Simulation summary

Compound; Symmetry; System; Functional; Remark; Result; experiment
Al2BiGa2P3; P3m1; -; HSE06 hybrid DFT; -; average volume per atom 22.9 Å³ per atom; -
spinel MgO4V2; -; uniaxially strained by +1.6% along [001], zero transverse strain; HSE06 hybrid DFT; not the ground state; largest local spin magnetic moment μ_spin 1.867 Bohr magnetons; MgO4V2 (Fd-3m): ordered moment 0.47 μB (for V, the component along c, at a low temperature, by neutron diffraction, on a single crystal)
CdSe6Zn5; R3m; lattice parameters set to CdZn5S6 values; HSE06 hybrid DFT; -; calculated E_g^dir 2.432 eV; unstrained CdSe6Zn5 (alloy, F-43m): band gap 2.43 eV (295 K, free-exciton photoluminescence)
Ba7SrO8; P-6m2; -; GGA-PBEsol; -; static ε_r 26.5; -
B2 AlTi; -; -; TPSS; -; calculated bandgap energy 0.00 eV; AlTi (phase not stated): band gap 0 eV (metallic, no gap)
Au2GeLaSi; I4mm; -; HISS; without LO-TO splitting; maximum zone-center phonon frequency (no LO-TO splitting) 368 cm⁻¹; -
Mo3TaW2; P4mm; -; GGA-PBEsol; -; bulk modulus B_0 283 GPa; -
N2SiZn; R3m; -; optB88-vdW; without LO-TO splitting; maximum zone-center phonon frequency (no LO-TO splitting) 976 cm⁻¹; -